{"formula": "orthorhombic ordered K0.5Li0.5AuS", "sg": "Amm2", "xc": "PBE", "remark": "without LO-TO splitting", "ω_max(Γ) [1/cm]": 322}
{"formula": "trigonal tellurium", "case": "under uniaxial strain of +3% in the [1-100] direction, other dimensions fixed", "xc": "PBE+D3", "remark": "without LO-TO splitting", "ω_max(Γ) [1/cm]": 137, "lab value": "unstrained Te (P3121): highest zone-centre phonon = 141.2 cm⁻¹ (powder, Raman)"}
{"formula": "orthorhombic LiCuInS3", "sg": "Imm2", "xc": "PET-MAD-S 1.6 (machine-learned potential)", "remark": "without LO-TO splitting", "ω_max(Γ) [1/cm]": 385}
{"formula": "rock-salt cerium monocarbide", "xc": "PBEsol", "remark": "without LO-TO splitting", "ω_max(Γ) [1/cm]": 105}
{"formula": "hexagonal ordered GaTe0.5Se0.5", "sg": "P-6m2", "case": "P = 1 GPa", "xc": "PET-OMat-S+D3(BJ) (machine-learned potential)", "remark": "without LO-TO splitting", "ω_max(Γ) [1/cm]": 293}
{"formula": "cubic Mg4HfSiO8", "sg": "F-43m", "xc": "LDA", "remark": "without LO-TO splitting", "ω_max(Γ) [1/cm]": 863}
{"formula": "cubic PbTiO3", "sg": "Pm-3m", "xc": "PBEsol", "remark": "without LO-TO splitting", "ω_max(Γ) [1/cm]": 487, "lab value": "PbTiO3 (tetragonal, P4mm): highest zone-centre phonon = 794 cm⁻¹ (single crystal, A1(LO3) mode, Raman)"}
{"formula": "ScInAl2N4", "sg": "I-4", "xc": "PBEsol", "remark": "without LO-TO splitting", "ω_max(Γ) [1/cm]": 673}